Computed values

According to PBEsol, MgZrPbO5 in P-1, triclinic has an average electron effective mass of 0.41 m₀.
At the r2SCAN level, Lu4Pd3PtBi4 in P-43m, cubic shows a bulk elastic modulus of 93 GPa.
At the r2SCAN+rVV10 level, SnB2O3Cl2 in P31m, trigonal shows a calculated density of 4.149 g/cc, an average distance from each atom to its closest neighbor of 1.727 Å, an a-axis lattice constant of 4.753 Å, a length of lattice vector c of 5.302 Å and a mean distance between the Cl site and its first-shell neighbors of 1.964 Å.
At the HISS level, LiRh2In in Fm-3m, cubic shows a mean atomic volume of 14.5 A^3/atom.
At the r2SCAN+D3(BJ)-ATM level, In3Li in Pm-3m (on the lattice of In3Ga) shows a direction-averaged Drude plasma frequency of 8.799 eV and a ρ × λ (directional average) of 8.832 10⁻¹⁶ Ω m².
At the r2SCAN level, PdAuZn in I4mm, tetragonal (remark: doubtful) shows an a-axis lattice constant of 2.945 Å and a length of lattice vector c of 10.51 Å.
At the r2SCAN level, Ag3TaSSe3 in R3m, rhombohedral ((0001) biaxial strain, ε∥ = -2.25%, ε⊥ = 0) shows a calculated band-gap energy of 1.89 eV.
According to mBJ, LiMgSeI in R3m, rhombohedral has a calculated band-gap energy of 4.37 eV.
At the TASK level, Ba2CaO3 in C2/c (+2.4% shear strain between [001] and [010]) shows a calculated band-gap energy of 5.14 eV.
At the HSE06 level, Heusler GdPd2In (+1% (001) biaxial strain) shows a magnetic moment per atom of 1.82 μ_B/atom.
According to r2SCAN+SOC, Ta2W4Ti in R-3m, rhombohedral has a formation energy per atom of -0.03 eV atom⁻¹.
At the LDA level, NbVAu2Al2 in C2/m shows a magnetic moment per atom of 0.25 μ_B/atom.
At the rVV10 level, W2MnS4Se2 in P3m1, trigonal (remark: not the ground state) shows a mean atomic volume of 19.4 A^3/atom.
According to r2SCAN, ZrNbCN in P21/m, monoclinic has a formation energy per atom of -1.27 eV atom⁻¹.
At the LDA level, calcium oxide (remark: without LO-TO splitting) shows an ω_max(Γ) of 292 cm⁻¹. In experiments on it, the highest zone-centre phonon is 295 cm⁻¹ (infrared dielectric response).
According to TASK, ZrTiAu in I4mm, tetragonal has a density of states within about 0.2 eV of the Fermi energy of 0.416 states/eV per atom and a ⟨vF⟩ of 4.110 10⁵ m/s.
According to r2SCAN, Cu2HgPbS4 in I-42m, tetragonal (remark: doubtful; metallic, and in good metals electrons carry most of the heat; the lattice part leaves out scattering by electrons, so may be too high) has an average κL at room temperature of 1.648 W/mK, a lattice thermal conductivity perpendicular to the c axis at room temperature of 1.951 W/mK, a c-axis phonon thermal conductivity κph at room temperature of 1.042 W/mK and an average κL at room temperature (isotopically pure) of 1.654 W/mK.
According to PBEsol, TiCo4Ag3 in I4/mmm, tetragonal (remark: doubtful) has a magnetic moment per atom of 0.61 μ_B/atom.
According to HSE06, BeZnTe2 in R3m, rhombohedral (+1.2% (0001) biaxial strain) has a calculated minimum direct band gap of 2.902 eV.
According to DD-PBE0, K2YO6I in Fm-3m, cubic ((001) biaxial strain, ε∥ = +3%, ε⊥ = 0) has a calculated minimum direct band gap of 5.176 eV.
According to rSCAN, CsTl2I3 in P-3m1 has a mean atomic volume of 48.5 A^3/atom.
At the PBEsol level, HfNb3O6 in R-3 (remark: without LO-TO splitting) shows an ω_max(Γ) of 776 cm⁻¹.
According to PBEsol, KRbCdSnCl6 in R3, rhombohedral (remark: without LO-TO splitting) has an ω_max(Γ) of 256 cm⁻¹.
At the r2SCAN level, KInO2 in R3m, rhombohedral (lattice fixed to that of KScO2) shows an average distance from each atom to its closest neighbor of 2.305 Å and an average distance from the In site to its 6 nearest neighbors of 2.194 Å.